PBE+U gives NiLaGe2O7 (No. 67) a volume per atom of 13 Å³ per atom.
PET-OMat-S (machine-learned potential) gives InMn3Ti3Sb (No. 38) ((001) in-plane biaxial strain of +2.4%, no out-of-plane cell relaxation) a strain energy Es of 11.98 meV atom⁻¹ and an average in-plane stress (tensile positive) of 4.701 GPa.
PBE gives Zn3SSeTe (P3m1) (-1.5% biaxial strain in the (11-20) plane) an a-axis lattice constant of 4.054 Å, a unit-cell edge length c of 19.79 Å, a density of 5.059 g cm⁻³, a mean nearest-neighbor separation of 2.447 Å, a shortest Se nearest-neighbour distance of 2.450 Å and a longest Se–X distance (X = first-shell neighbor) of 2.491 Å.
r2SCAN predicts that ZrSiO4 (No. 216) has an electron effective mass of 0.66 m_e.
PBEsol gives MgCdZrGeO6 (R3) a computed energy gap of 3.1 eV.
Measurements on MoLa2O6 (I-42m) find a volume of 14.85 Å³/atom (diffraction). vdW-DF-C09 predicts that MoLa2O6 (No. 162) has a volume per atom of 14 Å³ per atom.
PET-MAD-S 1.6+D3(BJ) (machine-learned potential) predicts that Bi3SbS6 (No. 160) has a softest optical mode frequency at q = 0 (negative if unstable) of 19.64 cm⁻¹.
PBE gives Nb3Zn (Pmm2) a density of states within about 0.2 eV of the Fermi energy of 1.030 states/eV per atom and an average band velocity magnitude at EF of 2.932 10⁵ m/s.